Simulation summary

When Sr₂FeTeO₆ (I4/m, no. 87) is calculated with HSE06 hybrid DFT, the calculated band gap is 0.00 eV.

When 3R-gallium selenide (+1.2% biaxial strain in the (0001) plane) is calculated with HSE06@PBE, the calculated band gap is 1.38 eV. As measured, unstrained GaSe (R3m) has a band gap of 2.0 eV.

We ran GGA-PBE on Hf₅NbC₃N₃ (P3m1, no. 156) (-0.5% biaxial strain in the (0001) plane) and found that its calculated band gap is 0.00 eV.

When half-Heusler TiCoSb (F-43m) (-1% biaxial strain in the (111) plane) is calculated with GGA-PBEsol, the calculated band gap is 1.06 eV.

When indium gallium aluminum phosphide (InGa₂AlP₄) (P4̄m2, no. 115) is calculated with GW (G₀W₀@PBEsol), the calculated band gap is 1.95 eV.

When vanadium molybdenum nitride (VMoN₂) (R3̄m, no. 166) is calculated with LAK, the calculated band gap is 0.00 eV.

We ran HSE06@PBE on chalcopyrite magnesium silicon nitride and found that its calculated band gap is 4.76 eV. Experiment gives MgSiN2 (Pna21) a band gap of 5.6 eV (X-ray emission and absorption).

When LiTaO3 (Pnma) is calculated with HSEsol, the calculated band gap is 3.95 eV. In the lab, LiTaO3 (R3c) shows a band gap of 4.7 eV.

When tin tungsten oxide (SnWO₅) (Amm2, no. 38) is calculated with vdW-DF, the calculated band gap is 0.24 eV.

When PbZrO3 (P4mm) is calculated with HSE06@PBE, the calculated band gap is 3.20 eV.

We ran GW (G₀W₀@PBE) on zinc-blende cadmium sulfide and found that its calculated band gap is 1.93 eV. When it is measured, the band gap is 2.42 eV (sphalerite, 298 K).

We ran vdW-DF-cx on VPt₂Se₄Te₂ (P3̄m1, no. 164) (at 2 GPa) and found that its calculated band gap is 0.00 eV.

We ran GGA-PBEsol on Y₃Ge₆N₁₁ (P4bm, no. 100) (+1.5% biaxial strain in the (001) plane, other dimensions held) and found that its calculated band gap is 2.60 eV.

When tetragonal zirconia (+2.4% uniaxial strain along [001]) is calculated with HSE06@PBE, the calculated band gap is 6.17 eV. Experiment gives unstrained ZrO2 (tetragonal, P42/nmc) a band gap of 5.8 eV.

We ran HSEsol on PbSe (F-43m) and found that its calculated band gap is 0.93 eV. Experimentally, PbSe (phase not stated) has a band gap of 0.27 eV (300 K, at L point).

When AgBiS₂ (silver bismuth sulfide) (R3̄m, no. 166) is calculated with HSE06@PBE, the calculated band gap is 1.18 eV. In experiments on AgBiS2 (cubic distorted rocksalt, Fm-3m), the optical gap is 0.9 eV (bulk).

When magnesium zinc oxide (MgZnO₂) (Cmmm, no. 65) is calculated with mBJ, the calculated band gap is 3.81 eV. Experimentally, MgZnO2 (alloy, P63mc) has a band gap of 4.5 eV (film).

When CO₂ (carbon dioxide) (R32, no. 155) is calculated with GGA-PBEsol, the calculated band gap is 5.73 eV.

We ran DFT-LDA on lanthanum scandium nitride (La₃Sc₂N₅) (C2/m, no. 12) and found that its calculated band gap is 0.00 eV.

When GeSiN2O (Cm) (-2.4% uniaxial strain along [001]) is calculated with GLLB-SC, the calculated band gap is 5.96 eV.

When RuCuAl₁₂ intermetallic (Amm2, no. 38) (at 10 GPa) is calculated with r2SCAN meta-GGA, the calculated band gap is 0.00 eV.

We ran GGA-PBEsol on Ti2NbCo8Cu (Pmm2) (-1% biaxial strain in the (001) plane) and found that its calculated band gap is 0.00 eV.

When Sc3V3Tl2C2 (P-4m2) (+1% biaxial strain in the (110) plane) is calculated with GGA-PBE, the calculated band gap is 0.00 eV.

When Li2AuCl3 (P-3m1) is calculated with HSEsol, the calculated band gap is 2.79 eV.